Calculated properties

Task: estimate the HSE06 result for SrPt3Ga4 (P4/mmm).
Answer: DOS within ~0.4 eV of E$_{F}$ 0.346 states/eV per atom, G$_{H}$ 23.61 GPa, modulus of elasticity (Hill average) 65.82 GPa, single-crystal elastic constant C11 146.0 GPa, single-crystal elastic constant C12 68.93 GPa and single-crystal elastic constant C13 91.59 GPa

Q: What does PBEsol give for a Br-on-Te substitution ($\mathrm{Br_{Te}}$) (next to 1 V and 2 Zr) in a sheet of ZrVTe$_{4}$ (1-in-24 replacement)?
A: The work function Φ is 4.8 eV.

When CsH2PO4 (P21/m) is measured, the volume is 14.67 Å³/atom (diffraction).
Task: estimate the SevenNet-l3i5 (machine-learned potential) result for CsH$_{2}$PO$_{4}$ (cesium dihydrogen phosphate) (Fdd2, no. 43).
Answer: atomic volume 15 Å³/atom

Q: What does PBEsol give for a Te-on-Se substitution (TeSe) (site 2 of 3) in HfSn$_{3}$S$_{5}$Se$_{3}$ (Cm, no. 8) (1-in-6 replacement)?
A: The energy of substitution is 0.5 eV.

Q: What does r2SCAN+rVV10 give for a neutral missing W atom (VW) (site 2 of 3) in ordered W$_{0.75}$Mo$_{0.25}$Se$_{0.25}$Te$_{1.75}$ (P3m1, no. 156) (36-atom cell, μ$_{i}$ = μ$_{i}$(pure element))?
A: The formation energy is 3.1 eV.

Task: estimate the HSE06 result for a Co-on-Fe substitution (CoFe) in FeF$_{3}$ (iron(III) fluoride) (I4$_{1}$/amd, no. 141) (1-in-8 replacement).
Answer: calculated maximum bandgap in the neighbourhood of the Fermi energy 3.655 eV, calculated energy of the lowest unoccupied state relative to the highest occupied state 3.655 eV, total spin moment m$_{s}$ of the cell 1 Bohr magnetons and maximum site-projected spin moment 4.276 Bohr magnetons

Q: What does optB88-vdW give for a (010)-oriented IrIn$_{2}$BiO$_{8}$ surface (Cmmm, no. 65) (film 6.9 angstroms in thickness) (remark: not the ground state)?
A: The calculated band gap is 0.0 eV.

Q: What does r2SCAN give for a (100)-oriented ScAsS surface (P4/nmm, no. 129) (film 5.5 angstroms in thickness)?
A: The work function Φ is 5.0 eV.

Task: estimate the r2SCAN+D3(BJ) result for BiSb$_{3}$S$_{3}$Te$_{3}$ (Pm, no. 6).
Answer: atomic volume 30 Å³/atom

Q: What does r2SCAN+D3(BJ) give for a 2D slab of Hf$_{3}$VSe$_{6}$Te$_{2}$ (Pm, no. 6) (1 ML)?
A: The cleaving energy is 0.4 J/m2.

Q: What does HISS give for a (110)-oriented ScRuIn surface (I4mm, no. 107) (film 11.8 angstroms in thickness) (remark: doubtful)?
A: The work function Φ is 4.2 eV.

Task: estimate the PBEsol+D3(BJ) result for the (010) surface of imiterite (Ag$_{2}$HgS$_{2}$) (P2$_{1}$/c, no. 14) (film 15.7 angstroms in thickness).
Answer: calculated minimum direct energy gap 0.736 eV

Q: What does mBEEF give for HfTi$_{2}$N (Cmmm, no. 65) (remark: doubtful: it includes the strain energy of another functional's geometry)?
A: The heat of formation is -1.1 eV atom⁻¹.

Task: estimate the HSE06 result for a (100)-oriented ordered Mg$_{0.2}$Hg$_{0.4}$Zn$_{0.4}$Se surface (I$\bar{4}$m2, no. 119) (film 6.2 angstroms in thickness).
Answer: calculated band gap 2.0 eV

Q: What does r2SCAN give for neutral B at an interstitial site ($\mathrm{B_{i}}$) in Nb$_{2}$VPd$_{9}$ (P4/mmm, no. 123) (calculated in a cell of 24 atoms)?
A: The maximum displacement of a host atom from its unrelaxed position is 0.174 Å.

Q: What does PBEsol give for a Fe-on-Mn substitution ($\mathrm{Fe_{Mn}}$) in Mn$_{2}$VPO$_{7}$ (Cm, no. 8) (1-in-8 replacement) (remark: doubtful: the cell isn't fully relaxed)?
A: The energy of substitution is 1.3 eV.

Q: What does HSE06 give for a film with its surfaces parallel to the (10$\bar{1}$0) planes of HfRhAs (slab thickness of about 11 Å, indexed in the ordered cell, Hf atoms nearest the surface replaced with Ti)?
A: The calculated band gap is 0.0 eV.

Q: What does AK13 give for Au substituting for Ni (site 3 of 3) in PtNi3O6 (R3) (1 in 12)?
A: The total spin moment m$_{s}$ of the cell is 0.997 Bohr magnetons and the maximum site-projected spin moment is 1.605 Bohr magnetons.

Q: What does MACE-MPA-0 (machine-learned potential) give for ZnAuAg$_{3}$ (Cm, no. 8)?
A: The G$_{H}$ is 19.52 GPa, the modulus of elasticity (Hill average) is 54.54 GPa, the highest zone-center phonon frequency of the computed cell is 146.6 1/cm, the Poisson's ratio (Voigt–Reuss–Hill average) is 0.397, the aggregate compressional wave velocity V$_{P}$ is 3.193 km s⁻¹ and the polycrystalline transverse sound velocity is 1.319 km s⁻¹.

Task: estimate the r2SCAN result for a neutral Se vacancy in Sc3SeS2 (Immm) (30-atom cell).
Answer: DOS within ~0.4 eV of E$_{F}$ 0.565 states/eV per atom

Q: What does r2SCAN give for a neutral missing Ba atom (VBa) in BaRh$_{2}$Zn$_{2}$ (I4/mmm, no. 139) (25-atom cell, μ$_{i}$ = μ$_{i}$(pure element))?
A: The formation energy is 3.5 eV.

Q: What does HSE06 give for a neutral Sc vacancy (18-fold site) in Sc2Ni12P7 (P-6) (42-atom cell, from the pure elements) (remark: doubtful: it includes the strain energy of another functional's geometry)?
A: The formation energy is 4.3 eV.

Task: estimate the MACE-MPA-0 (machine-learned potential) result for VRuRhZn (F$\bar{4}$3m, no. 216).
Answer: G$_{H}$ 71.65 GPa, modulus of elasticity (Hill average) 193.9 GPa, single-crystal elastic constant C11 274.4 GPa, single-crystal elastic constant C12 193.2 GPa, single-crystal elastic constant C44 104.8 GPa and Poisson's ratio (Voigt–Reuss–Hill average) 0.353

Task: estimate the SevenNet-0 (machine-learned potential) result for IrCoCuAl (F-43m).
Answer: wavenumber of the lowest-lying optical phonon at the Brillouin zone centre (negative if imaginary) 122.2 1/cm